First-principles data

compound	symmetry	system	functional	volume [A^3/atom]	measured
Nb2CGe MAX phase	No. 194	-	rSCAN	14.5	-
ScAlO3	No. 155	-	MACE-MPA-0+D3(BJ) (machine-learned potential)	10.1	ScAlO3 (Pnma): volume 9.30 Å³/atom (293 K, diffraction)
YScInN3	No. 107	biaxial ε_∥ = +1%, (100) plane	PET-OMAD-S (machine-learned potential)	12.9	-
antifluorite K2Te	-	biaxial ε_∥ = -0.5%, (110) plane	DFT (LDA)	41.1	unstrained K2Te (Fm-3m): volume 46.50 Å³/atom (diffraction)
InTe	No. 194	-	PBE+D2	34.4	InTe (Fm-3m): volume 29.22 Å³/atom (diffraction)
RbZn4As3	No. 123	-	TPSS	22.0	volume 22.52 Å³/atom (200 K, diffraction)
TiAl2	No. 65	-1% uniaxial strain parallel to [010]	DFT (r2SCAN)	15.6	unstrained TiAl2 (Cmmm): volume 16.09 Å³/atom (diffraction)
SrCaZr2O6	No. 121	-	rigid-ion Morse (force field)	13.7	-
Y2ScInN4	No. 119	-	MACE-MPA-0 (machine-learned potential)	13.5	-
KSrIn3P4	No. 215	-	MACE-MPA-0 (machine-learned potential)	31.2	-
NbSiC2	No. 160	-	PET-OMat-S (machine-learned potential)	12.5	-
AuSbTe2	No. 160	biaxial ε_∥ = -1.5%, (11-20) plane	DFT (PBE)	27.5	-
MgZnSe2	No. 8	-	MACE-MPA-0 (machine-learned potential)	25.5	-
strontiofluorite (SrF2)	-	-	PET-MAD-S 1.6 (machine-learned potential)	16.2	volume 15.54 Å³/atom (diffraction)
zinc-blende GaSb	F-43m	-	DFT (PBEsol)	28.5	-
CsAu	No. 221	-	DFT (PBEsol)	36.5	volume 38.71 Å³/atom (diffraction)